| compound | symmetry | system | measured | functional | theoretical energy band gap [eV] |
|---|---|---|---|---|---|
| W₂MoSi₆ | C222 | +0.8% isotropic strain within the (100) plane | - | r2SCANh | 0.4 |
| CdSb₂SnS₆ | - | sheet | - | DFT-HSE06 | 1.6 |
| CO2 | C2221 | - | - | HSE06@PBE | 9.2 |
| T′-La₂CuO₄ | - | +0.5% strain applied along the [100] axis | - | PBE+D3 | 0.0 |
| orthorhombic LaScO₃ | - | [001] axis strained by +3%, remaining dimensions unchanged | unstrained LaScO3 (Pnma): band gap = 6.0 eV (onset of optical conductivity) | DFT-HSE06 | 5.7 |
| cubic LaAlO₃ | Pm3̄m | -1.5% strain applied along the [111] axis | unstrained LaAlO3 (amorphous): band gap = 5.6 eV | DFT-HSE06 | 4.9 |
| wurtzite SiGe | P63mc | - | Si0.5Ge0.5 (alloy, amorphous): optical gap = 1.45 eV (film, hydrogenated a-Si,Ge:H, about 50 at.% Ge, glow discharge, Tauc plot) | DFT-HSE06 | 1.1 |
| CdHgSSe | P3m1 | -1.6% strain applied along the [0001] axis | - | PBEsol+D3 | 0.2 |